DFT results

According to r²SCAN+rVV10, CTe2 (space group Cmce) has a cell volume per atom of 33.4 Å³ per atom.
According to evGW@r²SCAN, C6H4F8N2O6 (space group P-1) has a calculated minimum direct band gap of 10.47 eV.
At the r²SCAN level, BaPtIrSi₂ (space group I4̄m2, #119) shows a calculated energy band gap of 0.00 eV.
At the GGA-PBEsol level, Fe₃RhSi₄ (space group R3, #146) shows a ρ of 7.028 g/cm^3, an avg. NN distance rNN of 2.289 Å, a unit-cell edge length a of 6.330 Å, a unit-cell edge length c of 7.818 Å and an average nearest-neighbor distance at the 13-coordinate Rh site of 2.586 Å.
At the MACE-MPA-0 (machine-learned potential) level, Sc₂ZrPd (space group P4/mmm, #123) shows a polycrystalline shear modulus in the Voigt-Reuss-Hill approximation of 32.84 GPa, a Young's modulus E in the Hill approximation of 86.63 GPa, a C11 of 134.6 GPa, a C12 of 43.78 GPa, a C13 of 66.40 GPa and a C33 of 97.21 GPa.
At the GGA-PBEsol level, BaSrFe₂O₆ (space group P4/mmm, #123) shows an average DOS within approximately ±0.2 eV of the Fermi level of 0.218 states/eV per atom and a highest spin magnetic moment among all atomic sites of 2.887 μB.
According to AK13, KLiNb2S6 (space group R3) has a hole effective mass (harmonic mean over directions) of 0.882 mₑ.
According to LDA, FeTaTe₃ (space group P2₁/m, #11) (collinear AFM, moments changing sign from one (010) plane to the next) (remark: doubtful: it includes the strain energy of another functional's geometry) has an energy relative to the ferromagnetically initialized state of 69.97 meV per Fe atom.
According to r²SCANh, Rb4ZnCdGeSn (space group Cm) (on the lattice of Rb4ZnCdPbSn) has a calculated energy band gap of 0.76 eV.
At the HSE level, Ba2Sb3AsP2 (space group P1) shows a unit-cell edge length a of 5.210 Å, a unit-cell parameter b of 7.408 Å, a unit-cell edge length c of 7.487 Å, a ρ of 5.221 g/cm^3 and an avg. NN distance rNN of 2.634 Å.
At the DD-r²SCANH level, TeBr₃ (space group Cm, #8) shows a calculated energy band gap of 3.58 eV.
According to PET-OMat-S (machine-learned potential), Cs2ZnCdAs2 (space group P-4m2) (remark: without LO-TO splitting) has a highest phonon wavenumber at q = 0 (without LO–TO splitting) of 172 cm⁻¹.
At the GGA-PBEsol level, La₂TiZnTa₂O₂ (space group P4̄m2, #115) (remark: doubtful: the cell is unstable against strain in DFT) shows a C11 of 67.48 GPa, a C12 of 88.73 GPa, a C13 of 51.53 GPa, a C33 of 78.35 GPa and a C44 of 21.78 GPa.
According to GGA-PBEsol, GeBi2Te4 (space group I-4m2) (remark: without LO-TO splitting) has a highest phonon wavenumber at q = 0 (without LO–TO splitting) of 110 cm⁻¹. When GeBi2Te4 (R-3m) is measured, the highest zone-centre phonon is 152 cm⁻¹ (single crystal, 300 K, Raman scattering).
According to r²SCAN, CaMnCl₄ (space group P2/m, #10) has a highest spin magnetic moment among all atomic sites of 4.540 μB.
According to r²SCAN+rVV10, PtGeO₂ (space group P4/nmm, #129) has an average DOS within approximately ±0.2 eV of the Fermi level of 0.631 states/eV per atom.